Computed values

r2SCAN run on mercury selenide HgSe (space group I4, #79) finished: calculated bandgap = 1.95 eV [expt.: HgSe (F-43m): band gap = 0.0 eV (zero-gap material)]
PBE run on copper manganese oxide CuMn2O4 (space group Fd-3m, #227) finished: calculated bandgap = 0.00 eV
HSE06 run on As1 Na1 S1 Se1 (space group Cc, #9) finished: calculated bandgap = 1.36 eV
HSE06 run on La4I9Br3 (space group P1) finished: calculated bandgap = 3.44 eV
HSE06 run on matlockite-type PbBrF finished: calculated bandgap = 3.50 eV
r2SCAN+rVV10 run on lithium niobium nitride LiNbN2 (space group Fdd2, #43) finished: calculated bandgap = 0.63 eV
r2SCAN run on Fe2 Ge1 Rb4 S8 Zn1 (space group P2, #3) finished: calculated bandgap = 1.43 eV
PBE run on MgH2P2O5 (space group Fdd2) finished: calculated bandgap = 6.05 eV
HSE06 run on As1 Ba1 H1 Mg1 (space group Pmn21, #31) finished: calculated bandgap = 2.26 eV
HSE06 run on Be1 Ge1 Li2 O4 (space group Pc, #7) finished: calculated bandgap = 6.63 eV
r2SCAN+rVV10 run on strontium tantalum oxide SrTa2O6 (space group Pbcn, #60) finished: calculated bandgap = 4.86 eV [expt.: SrTa2O6 (phase not stated): band gap = 4.4 eV (powder)]
HSE06 run on cesium rubidium beryllium phosphide Cs2Rb2BeP2 (space group R-3m, #166) finished: calculated bandgap = 1.86 eV
HSE06 run on Ti3RhIr2Bi3 intermetallic (space group Imm2, #44) finished: calculated bandgap = 1.54 eV
r2SCAN+rVV10 run on At4 Ra1 Sr1 (space group P21/m, #11) finished: calculated bandgap = 3.21 eV
HSE06 run on indium titanium chloride In2TiCl6 (space group Fm-3m, #225) finished: calculated bandgap = 2.13 eV
r2SCAN+rVV10 run on Br1 Cl1 Pd1 (space group P21, #4) finished: calculated bandgap = 0.61 eV
r2SCAN run on barium iron aluminum hydride BaFeAlH6 (space group P312, #149) finished: calculated bandgap = 0.00 eV
r2SCAN run on Br1 I2 Li6 N1 (space group Fm-3m, #225) finished: calculated bandgap = 3.04 eV
r2SCAN+D4 run on gold chloride AuCl2 (space group P-1, #2) finished: calculated bandgap = 0.87 eV
r2SCAN+rVV10 run on magnesium indium selenide MgIn2Se4 (space group R-3m, #166) finished: calculated bandgap = 0.84 eV
HSEsol run on gallium tantalum oxide GaTaO4 (space group P21, #4) finished: calculated bandgap = 4.67 eV [expt.: GaTaO4 (P2/c): band gap = 4.61 eV (powder, diffuse reflectance)]
r2SCAN run on calcium europium aluminum oxide CaEuAlO4 (space group I4mm, #107) finished: calculated bandgap = 0.16 eV
r2SCAN run on sodium silver oxide Na2Ag2O3 (space group Pmma, #51) finished: calculated bandgap = 0.69 eV
PBE run on cerium nickel silicide CeNiSi2 (space group Cmcm, #63) finished: calculated bandgap = 0.00 eV [expt.: band gap = 0 eV (a metal, no gap)]
evGW0 run on Na2MgC4 (space group P-4m2) finished: calculated bandgap = 7.19 eV
HSE06 run on Al2 Cd1 S3 Se1 (space group P21, #4) finished: calculated bandgap = 3.54 eV
HSEsol run on tungsten chloride WCl4 (space group C2/m, #12) finished: calculated bandgap = 1.24 eV
PBE run on ScMg (space group P-6m2) finished: calculated bandgap = 0.00 eV
HSE06 run on double perovskite Cs2NaInCl6 finished: calculated bandgap = 4.57 eV [expt.: optical gap = 4.9 eV (powder, UV-vis absorption)]
r2SCAN+rVV10 run on rubidium zinc gold sulfide RbZnAuS2 (space group Cmme, #67) finished: calculated bandgap = 2.05 eV
HSE06 run on rorisite (CaClF) (space group P4/nmm, #129) finished: calculated bandgap = 7.26 eV
r2SCAN run on YCo4Ni intermetallic (space group P6/mmm, #191) finished: calculated bandgap = 0.00 eV